First-principles data

At the HSE06 level, Cd2SSe in I4_1/amd, No. 141 (at 2 GPa) shows a calculated band gap of 0.7 eV.
According to HSE06, MgCd2ZnSe4 in R3m has a calculated band gap of 1.9 eV.
At the r2SCAN+rVV10 level, 2H-NbSe2 in P63/mmc (+4.5% biaxial strain in the (0001) plane) shows a calculated band gap of 0.0 eV. Experiment gives unstrained NbSe2 (P63/mmc) a band gap of 0 eV (a metal, no gap).
At the LDA level, Gd2Cu2GeSn in P-6m2 shows a calculated band gap of 0.0 eV.
According to PBEsol, Mg2CdHg4Se7 in R3m, No. 160 has a calculated band gap of 0.0 eV.
At the HISS+SOC level, MgHgPb2P4 in I-4, No. 82 shows a calculated band gap of 0.7 eV.
According to r2SCAN+D3(BJ), ZrSc2Pt3Pd3In3 in Imm2 (+2% biaxial strain in the (100) plane) has a calculated band gap of 0.0 eV.
According to HSE06, BaRu2C2 in I4/mmm, No. 139 (on the lattice of BaFe2C2) has a calculated band gap of 0.0 eV.
At the r²SCAN level, TiRh2 in P2/m, No. 10 shows a calculated band gap of 0.0 eV.
According to SCAN+rVV10, ZrTaNbSi6 in P2, No. 3 has a calculated band gap of 0.0 eV.
At the PBEsol+DMFT level, CsCl-type CoFe (+2.4% biaxial strain in the (110) plane) shows a calculated band gap of 0.0 eV. When unstrained CoFe (phase not stated) is measured, the band gap is 0 eV (metallic, no gap).
According to HSE06, GaAlSe3 in R32, No. 155 (on the lattice of GaAlS3) has a calculated band gap of 1.4 eV.
According to LAK, HfZrTi2Ta4Ge4 in Amm2, No. 38 has a calculated band gap of 0.0 eV.
At the evGW0@r2SCAN level, Na2LiWO3F3 in R3, No. 146 shows a calculated band gap of 8.2 eV.
At the optB88-vdW level, YSc2GaN4 in Pmm2, No. 25 (on the lattice of YIn2GaN4) shows a calculated band gap of 2.4 eV.
According to HSE06, MgCd2ZnTe4 in R3m, No. 160 has a calculated band gap of 1.8 eV.
According to r2SCAN+D3(BJ), ScInN2 in P4/nmm, No. 129 has a calculated band gap of 0.8 eV.
According to HSE06, Ga2Al2P3As in Pmm2, No. 25 has a calculated band gap of 2.1 eV.
At the HSE06 level, Y3Sc2Ga2N7 in R-3m, No. 166 (on the lattice of Y3Sc2Al2N7) shows a calculated band gap of 1.4 eV.
At the PBEsol level, Al4P3As in I-42m (-1.2% uniaxial strain along [001]) shows a calculated band gap of 1.3 eV.
According to DD-r2SCANH, ε-bismuth oxide has a calculated band gap of 3.9 eV. In the lab, Bi2O3 (phase not stated) shows a band gap of 2.8 eV (n-type electrode).
At the SCAN+rVV10 level, Ba3Ca3Bi2SbH3 in R32, No. 155 shows a calculated band gap of 0.9 eV.
According to revPBE0, RbLa2TlSe4 in P-6m2 (on the lattice of RbY2TlSe4) has a calculated band gap of 2.9 eV.
At the HSE06 level, BaCuGe2 in R-3m, No. 166 shows a calculated band gap of 0.0 eV.